## Zr3N4 (P63/m, No. 176)
r2SCAN meta-GGA results
cell volume per atom: 15 Å³ per atom
measured: Zr3N4 (I-43d): volume = 10.94 Å³/atom (diffraction)

## Pt3RhSe4I2F2 (P1)
rev-vdW-DF2 results
cell volume per atom: 24 Å³ per atom

## Dy3ScS6 (Ia-3)
r2SCAN meta-GGA results
cell volume per atom: 24 Å³ per atom

## BeThN2 (P21/c, No. 14)
r2SCAN meta-GGA results
cell volume per atom: 12 Å³ per atom

## GaAlCr2O6 (R3)
HSE06 hybrid DFT results
cell volume per atom: 9 Å³ per atom

## TiO2-B
r²SCAN+U+rVV10 results
cell volume per atom: 12 Å³ per atom
measured: TiO2 (P42/mnm): volume = 10.41 Å³/atom (diffraction)

## TlYThTe4 (P2/m, No. 10)
r²SCAN+rVV10 results
cell volume per atom: 37 Å³ per atom

## Y3Ru4Si4 (I4/mmm)
r2SCAN meta-GGA results
cell volume per atom: 18 Å³ per atom